DFT results

Q: What does HSE06@PBE give for Bi₂OS₂ [P4/nmm]?
A: The calculated direct gap E_g,dir is 1.174 eV.
In experiments on it, the optical gap is 0.99 eV (from a Tauc plot that assumes a direct transition, at an unstated temperature, by diffuse reflectance, on a powder).

Q: What does MACE-MPA-0 (machine-learned potential) give for Pd₂Co₅Pt [P3m1]?
A: The lowest ω_opt(Γ) (< 0 if imaginary) is 31.69 cm⁻¹.

Q: What does DFT (PBE) give for In2GaAl2P5 [R3m] (remark: doubtful: it includes the strain energy of another functional's geometry)?
A: The formation energy per atom is -0.39 eV atom⁻¹.

Task: estimate the HSE06@PBE result for Zr2GeSiO8 [I-4].
Answer: calculated E_gap 6.20 eV

Task: estimate the DFT (PBEsol) result for ordered Sc₀.₆₂₅Al₀.₃₇₅N [R3̄m] (at 12 GPa) (remark: doubtful: the gap is so narrow that the bands may be inverted).
Answer: hole conductivity effective mass (directional harmonic mean) 0.435 mₑ

Q: What does DFT (PBE) give for CdGaInO₄ [R3m]?
A: The lowest ω_opt(Γ) (< 0 if imaginary) is 65.10 cm⁻¹.

Q: What does DFT (r2SCAN) give for C15 Laves phase Rh₂Ba?
A: The D(E) averaged from about 0.2 eV below to about 0.2 eV above E_F is 1.140 states/eV per atom, the G_VRH is 31.42 GPa, the VRH-averaged elastic modulus E is 85.62 GPa, the elastic stiffness constant C11 is 141.3 GPa, the elastic stiffness constant C12 is 84.87 GPa and the elastic stiffness constant C44 is 33.77 GPa.

Q: What does DFT-LDA give for AlAgO₂ [R3m]?
A: The hole conductivity effective mass (directional harmonic mean) is 1.151 mₑ.

Q: What does DFT (PBE) give for VZr₂HfN₄ [Pmm2] (-1.2% uniaxial strain along [010])?
A: The a is 3.186 angstrom, the unit-cell parameter b is 4.461 angstrom, the unit-cell parameter c is 6.343 angstrom, the crystallographic density D_x is 8.617 g/cm3, the average nearest-neighbour interatomic distance is 2.204 angstrom and the smallest first-neighbour distance of hafnium is 2.183 angstrom.

Q: What does AM05 give for La₂Be₃P₄ [P6̄m2]?
A: The volume is 21.7 A^3/atom.

Q: What does DFT (PBE) give for TaHfCSi [R3m]?
A: The volume is 14.8 A^3/atom.

Q: What does MACE-MPA-0 (machine-learned potential) give for CHf₂O₆ [C222]?
A: The volume is 17.6 A^3/atom.

Q: What does DFT (PBEsol) give for hcp Ni [P6₃/mmc]?
A: The D(E) averaged from about 0.2 eV below to about 0.2 eV above E_F is 1.963 states/eV per atom, the spin polarization near E_F is -83.04 % and the largest local spin magnetic moment μ_spin is 0.649 μB.
As measured, Ni (Fm-3m) has an ordered moment of 0.62 μB (for Ni, neutron scattering).

Q: What does DFT (PBE) give for ordered Zr₀.₅Ti₀.₅Si [Pmn2₁] (-3% biaxial strain in the (001) plane)?
A: The D(E) averaged from about 0.2 eV below to about 0.2 eV above E_F is 0.321 states/eV per atom, the strain energy per atom is 31.34 meV/atom and the mean in-plane stress σ_∥ (positive = tensile) is -10.54 GPa.

Q: What does DFT (PBE) give for SnCs₂GeI₆ [P4/mmm] (at 1.5 GPa)?
A: The a is 6.012 angstrom, the unit-cell parameter c is 11.98 angstrom, the crystallographic density D_x is 4.674 g/cm3, the average nearest-neighbour interatomic distance is 3.211 angstrom and the mean bond length between the Sn site and its 6 nearest neighbours is 3.028 angstrom.

Q: What does rev-vdW-DF2 give for ordered PtS₀.₇₅Se₁.₂₅ [P3m1]?
A: The D(E) averaged from about 0.4 eV below to about 0.4 eV above E_F is 0.219 states/eV per atom.